Q: What does HSE06 give for LiVO3 (P21/c)?
A: The calculated direct band gap is 4.66 eV.
When LiVO3 (C2/c) is measured, the band gap is 3.1 eV (powder, 295 K, diffuse reflectance).